Simulation summary

formula  symmetry  case  measured  theory  remark  result
CuSr$_2$O$_2$Br$_2$(100) surface  I4/mmm  d$_{slab}$ = 6.0 Å  -  DFT (PBE)  -  calculated band gap 0.0 eV
ordered Sn$_{0.05}$Ge$_{0.05}$Si$_{0.9}$  Cm  -  -  DFT (r2SCAN)  doubtful  CBM effective mass 0.27 m_0
Nb$_5$S$_8$  C2/m  -  -  PBE+D3(BJ)  -  mean layer spacing 12.18 Å
ordered Ni$_2$Ge$_{0.5}$Si$_{0.5}$  Pmn2$_1$  Ge$_{\mathrm{Si}}^{0}$ defect, 24 atoms per supercell, pure elements as reference  -  PET-OMat-S (machine-learned potential)  -  E$_f$ 0.7 eV
indium monosulfide  P-6m2  2D form, 2-layer  -  HSE06+D3(BJ)  -  conduction band minimum below the vacuum level 4.3 eV
SnNaP(11-20) surface  P6$_3$mc  d$_{slab}$ = 3.8 Å  -  DFT (LDA)  -  conduction band minimum below the vacuum level 3.3 eV
cobalt distannide(101) surface  I4/mcm  d$_{slab}$ = 6.1 Å  -  DFT (PBEsol)  -  WF 4.3 eV
B2 NiMn  Pm-3m  -  -  DFT (PBEsol)  -  N(E) within ~0.2 eV of E$_F$ 0.764 states/eV per atom; average Fermi velocity 3.536 10⁵ m/s; near-E$_F$ spin polarization -64.16 %; maximum site-projected spin moment 3.428 μ_B
MoSSe  P-3m1  2D form, 4-layer  -  rev-vdW-DF2  -  conduction band minimum below the vacuum level 4.9 eV
ordered Ba$_{0.5}$Sr$_{0.5}$ZrO$_3$  P4/mmm  -  -  DFT (PBEsol)  -  lattice parameter a 4.157 Å; density ρ 5.818 g/cm³; mean nearest-neighbour (NN) spacing 2.242 Å; mean interatomic distance between zirconium and its 6 nearest neighbouring atoms 2.079 Å
PbSbS$_2$Br(100) surface  C2/m  d$_{slab}$ = 13.7 Å  -  DFT (PBE)  -  calculated minimum direct energy gap 1.017 eV
NbSeSBr2  P-1  -  -  PBE+D3(BJ)  -  volume 25 A^3/atom
wurtzite GaP  P63mc  (11-20) surface, 3.8 Å film  GaP (F-43m): ionisation energy = 5.86 eV  HSE06@PBE  -  VBM depth below vacuum 6.3 eV
AlN  F-43m  -  AlN (P63mc): longitudinal speed of sound = 10800 m/s, or 10.8 km/s, transverse speed of sound = 6.396 km/s (single crystal, average of measured single-crystal elastic constants); AlN (wurtzite, P63mc): Debye temperature = 950 K (0 K, calorimetric)  DFT (PBEsol)  -  polycrystalline P-wave velocity 10.56 km/s; polycrystalline transverse sound velocity 6.072 km/s; θ$_D$^el 917.2 K
CoMg$_4$O$_5$  R-3m  -  -  MACE-MPA-0 (machine-learned potential)  -  bulk modulus B$_0$ 157 GPa
sulphur  P3$_1$21  As$_{\mathrm{S}}$ defect, +1.5% (0001) epitaxial strain, dopant fraction 1/24  undoped S (Fddd): band gap = 2.5 eV  HSE06@PBE  -  calculated widest band gap in the vicinity of the Fermi level 1.126 eV; calculated HOMO-LUMO gap 0.985 eV; total spin moment per cell 1 μ_B; maximum site-projected spin moment 0.229 μ_B
AgSiF₆  P-1  -  -  PBE+D3(BJ)  -  lattice parameter a 4.870 Å; cell length b 5.054 Å; length of lattice vector c 5.269 Å; density ρ 4.149 g/cm³; mean nearest-neighbour (NN) spacing 1.765 Å; mean layer spacing 3.899 Å
sapphire (aluminum oxide)  -  (0001) surface, d$_{slab}$ = 6.6 Å  bulk Al2O3 (R-3c): band gap = 8.8 eV  DFT (r2SCAN)  -  calculated minimum direct energy gap 5.720 eV
ScBaO$_2$I(100) surface  Cmcm  d$_{slab}$ = 12.1 Å  -  revPBE  -  conduction band minimum below the vacuum level 3.8 eV
AlGa$_2$As$_3$  P3m1  -  -  HSE06@PBE  -  calculated minimum direct energy gap 1.180 eV
MnP-type ZrTe  Pnma  (001) surface, 3.5 Å film  -  DFT (PBE)  -  surface formation energy 1.1 J/m2
Ti2AlSi3  Amm2  (010) surface, 3.6 Å film  -  DFT (PBEsol)  -  WF 4.5 eV
FeCu$_2$GeS$_4$  I-42m  Fe$_{\mathrm{Ge}}^{0}$ defect, 32 atoms per supercell, pure elements as reference  -  DFT (r2SCAN)  not the ground state; doubtful: it includes the strain energy of another functional's geometry  E$_f$ 0.3 eV
Si4CGe3  Cm  (010) surface, 3.7 Å film  -  DFT (PBEsol)  -  conduction band minimum below the vacuum level 4.4 eV